[MEAM (force field)] tetragonal Mn3Co (I4/mmm, No. 139): atomic volume = 11.9 A^3/atom
[PBEsol] Co6AgIrAl8 (Pm-3m): atomic volume = 12.2 A^3/atom
[r2SCAN0] cubic PtN2 (Pa-3, No. 205), nickel-on-platinum substitution, 1 in every 16 substituted: calculated widest DOS gap near the Fermi level EF = 1.917 eV, calculated E_gap (HOMO-LUMO) = 1.917 eV
[rev-vdW-DF2] Ga4Se3S (Cm): density = 4.694 g/cm³, mean nearest-neighbor separation = 2.431 Å, cell parameter a = 32.62 Å, b-axis length = 3.744 Å, c-axis length = 6.478 Å, interaxial angle β in the conventional cell = 101.4 degrees
[HSE06] tetragonal Hf2ZnIn (P4/mmm, No. 123), (1 1 0)-oriented surface, 8.5-Å-thick slab: average DOS within approximately ±0.2 eV of the Fermi level = 0.811 states/eV per atom
[PBEsol] tetragonal BeAg2SnS4 (I-42m, No. 121), bismuth-on-tin substitution, 1 in every 4 substituted (remark: doubtful): substitutional energy = 1.06 eV
[PBEsol] orthorhombic RuPdGaAl (Pmmm, No. 47), neutral ruthenium-on-aluminum antisite defect, 32-atom simulation cell: average DOS within approximately ±0.4 eV of the Fermi level = 0.441 states/eV per atom
[r2SCAN+rVV10] orthorhombic Sr4TiCoO8 (Cmmm, No. 65): largest atomic spin magnetic moment = 0.825 μB
[r2SCAN] Zr3NbGa2C2 (P3m1), (11-20) surface, 8.1 Å film: surface energy per unit area = 2.12 J/m2
[HSEsol] orthorhombic Ca4Cu3Zn (Pmm2, No. 25), neutral copper interstitial, 32-atom simulation cell: average DOS within approximately ±0.4 eV of the Fermi level = 0.475 states/eV per atom
[MS-PBEl] monoclinic Cs2KInBr4 (P2/m, No. 10), neutral potassium interstitial, 32-atom simulation cell: total spin magnetic moment of the cell = 1 μB, largest atomic spin magnetic moment = 0.224 μB
[r2SCAN0] Sn4Ge4SSe7 (Pm), neutral Se vacancy (site 4 of 5), 32-atom cell: calculated widest DOS gap near the Fermi level EF = 1.456 eV, calculated E_gap (HOMO-LUMO) = 1.456 eV
[PBEsol] tetragonal Ca2Zn2In (P4/mbm, No. 127): average DOS within approximately ±0.4 eV of the Fermi level = 0.579 states/eV per atom
[r2SCAN0] NaLi2CrO4 (I-42m): calculated E_gap (HOMO-LUMO) = 3.298 eV, largest atomic spin magnetic moment = 0.902 μB
[r2SCAN+SOC] tetragonal Sc2PdAu (P4/mmm, No. 123), hafnium-on-scandium substitution, 1 in every 16 substituted: average DOS within approximately ±0.4 eV of the Fermi level = 0.688 states/eV per atom
[PBEsol] orthorhombic ZrTi3N2 (Amm2, No. 38), (0 1 0)-oriented surface, 10.4-Å-thick slab: surface energy per unit area = 2.35 J/m2
[PBEsol+DMFT] orthorhombic Mn6Co5Ni (Immm, No. 71), neutral vacancy on the manganese sublattice (next to 6 Co and 2 Ni), 24-atom simulation cell: maximum long-time d-shell magnetic moment in the paramagnetic phase = 3.388 μB, maximum instantaneous local moment of a d shell = 3.583 μB
[OFR2] VMo2TaS8 (Pmm2), Cr substituting for Mo (site 2 of 2), 1 in 4 (remark: doubtful: it includes the strain energy of another functional's geometry): substitutional energy = 0.78 eV
[PBEsol] orthorhombic RbCsAu4P2 (F222, No. 22): atomic volume = 31.6 A^3/atom
[r2SCAN+rVV10] rhombohedral CaSnO3 (R-3, No. 148), lutetium-on-calcium substitution, 1 in every 8 substituted: substitutional energy = 0.25 eV
[PET-OMat-S+D3(BJ) (machine-learned potential)] orthorhombic SrI2 (Pbca, No. 61), (0 1 0)-oriented surface, 22.7-Å-thick slab: surface energy per unit area = 0.29 J/m2
[PBEsol] orthorhombic Cu2GeS3 (Cmc2_1, No. 36), (1 0 0)-oriented surface, 11.0-Å-thick slab: calculated smallest valence-to-conduction band gap at the same k-point = 0.811 eV; vs lab value: bulk Cu2GeS3 (Cc): band gap 1.65 eV (powder, 295 K, quantum-efficiency edge)
[PBEsol] Ga8P5Sb3 (R3), neutral P-on-Ga antisite (next to 2 P and 2 Sb), 32-atom cell: calculated E_gap (HOMO-LUMO) = 0.000 eV
[r2SCAN] monoclinic Pb4SnSe4Te (Cm, No. 8), (0 1 0)-oriented surface, 6.5-Å-thick slab: ionization potential (IP) = 4.62 eV